Simulation summary

[DFT (r2SCAN)] monoclinic Ca2P2Se6 [P21/c]: ρ = 4.04 g cm⁻³, formation energy with respect to competing phases = -83 meV atom⁻¹, cohesive energy (E_coh) = 3.67 eV per atom
[DFT (r2SCAN)] tetragonal SrRh2P2 [I4/mmm], (0 0 1)-oriented surface: specific surface energy = 0.77 J/m2
[r2SCAN+rVV10] tetragonal CuGa2Te4 [I-42m]: bulk modulus B = 39 GPa
[DFT (r2SCAN)] orthorhombic La3Rh4P4 [Immm], (1 0 7)-oriented surface: workfunction = 3.45 eV
[DFT (r2SCAN)] monoclinic CuGaTeS [Cc], neutral S vacancy: total magnetic moment change ΔM upon vacancy formation = 0.00 μB
[r2SCAN, against HSE06's band edges] tetragonal ordered Ga0.75Al0.25P [I-42m], Cu incorporated on the Al sublattice: distance of the deepest charge transition level from the closer band edge = 1.07 eV
[DFT (r2SCAN)] monoclinic Pd8Ga2P [C2/m]: computed energy gap = 0.00 eV
[DFT (r2SCAN)] cubic UPt3 [Pm-3m]: bulk modulus B = 200 GPa [experiment: UPt3 (P63/mmc): bulk modulus 208.1 GPa]
[r2SCAN+rVV10] monoclinic PdSO3 [P21/m]: ρ = 4.44 g cm⁻³, formation energy with respect to competing phases = 53 meV atom⁻¹, cohesive energy (E_coh) = 4.20 eV per atom
[r2SCAN+U] cubic Ba2NiWO6 [Fm-3m], (1 1 1)-oriented surface (remark: may be polar): specific surface energy = 1.70 J/m2
[DD-RSH-CAM] tetragonal AgMg2GaS4 [I-42m]: computed E_g (DD-RSH-CAM) = 4.09 eV
[r2SCAN+rVV10] orthorhombic Ba3B2N4 [P212121], (1 0 1)-oriented surface: specific surface energy = 0.81 J/m2